Calculated properties

Formula, Symmetry, System, Method, Result, expt.
orthorhombic Hf1 Y5 Zn6, Immm, -, PET-MAD-S 1.6 (machine-learned potential), polycrystalline shear modulus in the Voigt-Reuss-Hill approximation 31.03 GPa; Hill-averaged Young's modulus 80.53 GPa; Poisson's ratio ν_H in the Hill approximation 0.298; longitudinal sound velocity v_l (polycrystalline) 4.083 km/s; aggregate shear-wave velocity V_S 2.191 km/s; elastic-constant Debye temperature T_D 261.0 K, -
Al3P2As, C2/m, C2/m order, BEEF-vdW, mean atomic volume 17.0 Å^3/atom, -
monoclinic Se6 Si5, C2/m, -, r²SCAN, ⟨d⟩ from the Si site to its 6 NNs 2.667 Å, -
monoclinic Al1 Cd1 Cu4, C2/m, -, PET-OMAD-S (machine-learned potential), polycrystalline shear modulus in the Voigt-Reuss-Hill approximation 32.33 GPa; Hill-averaged Young's modulus 89.12 GPa; Poisson's ratio ν_H in the Hill approximation 0.379; longitudinal sound velocity v_l (polycrystalline) 4.468 km/s; aggregate shear-wave velocity V_S 1.976 km/s; elastic-constant Debye temperature T_D 281.2 K, -
monoclinic C4H4O2, P21, +3% biaxial strain parallel to (001), PBEsol+D3, calculated minimum vertical band gap 3.617 eV, -
rhombohedral Cu2 Ga3 Zn3, R32, -, HSE, calculated energy band gap 0.00 eV, -
tetragonal Ge2 Ni1 Pt2 V1, P-4m2, -, vdW-DF-C09, calculated energy band gap 0.00 eV, -
monoclinic As3 Ga4 Sb1, Cm, -, r²SCAN, shortest Ga–neighbor distance in the first coordination shell 2.444 Å; distance from gallium to the furthest atom in its first coordination sphere 2.612 Å, -
Sr2VPtO6, Fm-3m, -, r²SCAN, reflectivity at 589 nm 36.28 %; real refractive index (589 nm) 3.151; k at 589 nm 1.597; real refractive index (193 nm) 1.613; k at 193 nm 0.984, -
trigonal Ge4 Ni7 Pd1, P-3m1, -, optB88-vdW, density of states within about 0.4 eV of the Fermi energy 0.533 states/eV per atom, -
beta-V2O5, -, -, r2SCAN+D3(BJ), unit-cell parameter a 6.257 Å; unit-cell parameter b 3.549 Å; c-axis length 7.040 Å; ρ 3.864 g/cm3; mean distance to the closest neighbouring atom 1.698 Å; conventional unit-cell parameter β 90.32 deg, "a = 7.114 Å (beta, monoclinic high-pressure polymorph, powder, crystal structure data from earlier work, on the paper's own axes); V2O5 (Pmmn): density = 3.357 g/cm³"
cubic Pd5 Sr1, F-43m, -, HSE, calculated energy band gap 0.00 eV, -